Calculated properties

Formula; Space group; Case; measured; Functional; Remark; Result
ordered SnS1.5Se0.5; C2/m, #12; -; -; r²SCAN+D3(BJ); -; volume 24.1 Å³/atom
HfSiO4; I41/amd; -; -; HSE06+BSE; -; "lowest direct exciton binding energy 1.024 eV; lowest bright exciton energy 6.606 eV; real part of the complex refractive index at 589 nm with excitonic effects 2.018"
MgCd5Te6; C222; -; -; HSE06 hybrid DFT; -; "unit cell dimension a 6.542 Å; b-axis length 19.64 Å; c lattice constant 6.547 Å; volumetric mass density 5.339 g/cm3; mean nearest-neighbour (NN) spacing 2.822 Å"
SiHCl3; P63, #173; at a pressure of 2 GPa; -; DD-r²SCANH+SOC; -; calculated direct band gap 9.602 eV
InCuMg5; P4/mmm, #123; -; -; DFT-LDA; -; electronic DOS in a window of about ±0.2 eV centered on the Fermi energy 0.325 states/eV per atom
C40H24S2; P-1, #2; at a pressure of 1 GPa; C40H24S2 (P-1): optical gap 1.81 eV (film, UV-vis absorption onset); HSE06+D3(BJ); -; calculated direct band gap 1.117 eV
trirutile magnesium tantalate; -; +1.5% [110] uniaxial strain; -; r²SCAN+SOC; -; "hole effective mass (harmonic mean over directions) 2.069 m_e; total energy per atom referenced to zero strain 2.911 meV per atom; σ (uniaxial, tension positive) 5.401 GPa"
quicklime; Pm-3m, #221; at a pressure of 6 GPa; CaO (Fm-3m) at ambient pressure: volume 13.92 Å³/atom (298 K, diffraction); HSE06 hybrid DFT; -; volume 11.8 Å³/atom
Sc4In2AlN7; I4mm; -; -; MACE-MPA-0 (machine-learned potential); -; volume 11.6 Å³/atom
Au2SrGeO4; I222, #23; -3% [010] uniaxial strain; -; PET-MAD-S 1.6 (machine-learned potential); -; volume 16.5 Å³/atom
TaCo; Pm-3m; -; -; MACE-MPA-0 (machine-learned potential); not the ground state; volume 14.3 Å³/atom
L12 PtFe3; -; biaxial ε∥ = +0.5%, (111) plane; -; DFT (PBEsol); -; calculated energy band gap 0.00 eV